| formula | symmetry | case | functional | remark | result | measured |
|---|---|---|---|---|---|---|
| RbCu2VS4 | Ama2 | - | optB88-vdW | doubtful: it includes the strain energy of another functional's geometry | formation enthalpy -1.0 eV/atom | - |
| Fe1 O6 Rb2 Ru1 | R3m | - | MACE-MPA-0 (machine-learned potential) | - | B_0 46 GPa | - |
| Hg1 Mg1 S3 Zn1 | Cm | - | GAM | - | formation enthalpy -0.5 eV/atom | - |
| Pt3Al | Pm-3m | -2.25% uniaxial strain along [111], other dimensions held | MACE-MPA-0 (machine-learned potential) | - | E(ε) − E(0) 9.949 meV/atom; applied uniaxial stress (σ > 0 for tension) -9.718 GPa | - |
| B2 Ge1 Mg1 N4 | I-42m | +2.4% uniaxial deformation along [100], cell otherwise fixed | GW (G0W0@HSE06) | - | calculated lowest direct band-gap energy E_dir 4.753 eV | - |
| Ga1 O6 Y3 | Cmc2_1 | pressurized to 12 GPa | r2SCAN+D3(BJ)+SOC | - | calculated lowest direct band-gap energy E_dir 4.834 eV | Ga1 O6 Y3 (Cmc21) at ambient pressure: band gap 5.49 eV (powder, UV-visible absorption) |
| Ga3 La1 Ni1 | I-4m2 | - | DFT-LDA | - | density of electronic states g(E) within roughly 0.2 eV on either side of the Fermi level 0.476 states/eV per atom | - |
| ordered Ti0.75Hf0.25 | Amm2 | - | r2SCAN meta-GGA | - | volume 19 Å^3/atom | - |
| Au1 Ga3 La1 | I4mm | at the lattice parameters of LaNiGa3 | HSE06 hybrid DFT | - | density of electronic states g(E) within roughly 0.2 eV on either side of the Fermi level 0.212 states/eV per atom | - |
| Li1 O8 Ta3 | Cm | - | r2SCAN meta-GGA | - | formation enthalpy -3.0 eV/atom | - |
| Ag1 Ge1 Sn1 | F-43m | at the lattice parameters of SnPtGe | DFT-LDA | without LO-TO splitting | maximum zone-center phonon frequency (no LO-TO splitting) 169 cm-1 | - |
| Al1 Ga1 In1 P3 | P3m1 | - | DFT (PBEsol) | - | softest optical mode frequency at q = 0 (negative if unstable) 56.61 cm-1 | - |